## Sr2ScAsO6 [P4/mmm]
PET-OMAD-S (machine-learned potential) results
volume: 12.3 Å³/atom

## lanthanum orthoniobate (LaNbO4) [P-4m2]
PET-MAD-S 1.6 (machine-learned potential) results
volume: 12.5 Å³/atom
expt.: LaNbO4 (C2/c): volume 13.85 Å³/atom (diffraction)

## CaMoO3 [Cmcm], -3% biaxial strain in the (001) plane
PET-OMat-S (machine-learned potential) results
remark: doubtful: it relaxed to a cell whose proportions differ from the given one's by over 8%
volume: 11.7 Å³/atom
expt.: unstrained CaMoO3 (Pnma): volume 11.84 Å³/atom (diffraction)

## BaCaZr2O6 [P4/mmm], pressurized to 5 GPa
PBEsol results
volume: 13.8 Å³/atom

## rock-salt vanadium(IV) carbide [Fm-3m], (001) biaxial strain, ε = +2%
GFN1-xTB (tight binding) results
volume: 9.0 Å³/atom
expt.: unstrained VC (Fm-3m): volume 9.14 Å³/atom (diffraction)

## hafnium(III) nitride (HfN) [P63mc]
LDA results
volume: 14.1 Å³/atom
expt.: HfN (Fm-3m): volume 11.53 Å³/atom (diffraction)

## Nb2SSeTe2 [P3m1]
rev-vdW-DF2 results
volume: 23.4 Å³/atom

## B1 sodium fluoride
PBEsol+D3 results
volume: 12.1 Å³/atom
expt.: volume 12.49 Å³/atom (341 K, diffraction)

## AlBNP [P-6m2], uniaxial strain ε = -4.5% along [11-20]
LDA results
volume: 13.6 Å³/atom

## CdZrBi2 [R-3m]
PET-OMat-S (machine-learned potential) results
volume: 28.7 Å³/atom

## WCu [P4/mmm], -3% biaxial strain in the (001) plane
rev-vdW-DF2 results
volume: 13.7 Å³/atom

## rock-salt silver monoiodide
PET-OMAD-S (machine-learned potential) results
volume: 26.8 Å³/atom
expt.: AgI (P6mm): volume 34.45 Å³/atom (diffraction)

## VMn2BAs [Cmcm]
PBE results
volume: 11.9 Å³/atom

## wurtzite aluminium antimonide [P63mc]
LDA results
volume: 28.7 Å³/atom
expt.: AlSb (F-43m): volume 28.86 Å³/atom (diffraction)

## IrCo2Al [Immm], uniaxial strain ε = -0.5% along [100]
PBEsol results
volume: 12.1 Å³/atom

## GaCBr [P-3m1]
LDA results
volume: 16.2 Å³/atom

## CuInSiO4 [I212121]
LDA results
remark: doubtful: it relaxed to a cell whose proportions differ from the given one's by over 8%
volume: 11.2 Å³/atom

## ordered Sb2Te0.5Se0.5 [P-3m1], uniaxial strain ε = +0.75% along [0001]
PET-OMat-S (machine-learned potential) results
volume: 30.8 Å³/atom

## SbAlPAs [Pmm2], pressurized to 1 GPa
PET-OMat-S (machine-learned potential) results
remark: doubtful: it relaxed to a cell whose proportions differ from the given one's by over 8%
volume: 26.3 Å³/atom

## Zn3MoN4 [Pmn21]
WC results
volume: 12.1 Å³/atom
expt.: volume 12.33 Å³/atom (295 K, diffraction)

## S2MoO9 [Cmmm]
PBE results
volume: 11.8 Å³/atom

## BaPbHf2O6 [Pmm2], uniaxial strain ε = +2.4% along [001]
SCAN results
volume: 14.3 Å³/atom

## TlNiHf2F11 [P-1]
PBE+U results
volume: 15.0 Å³/atom

## TaSiC2 [P3m1], P3m1 order with 12% unlike pairs
PBE results
volume: 12.4 Å³/atom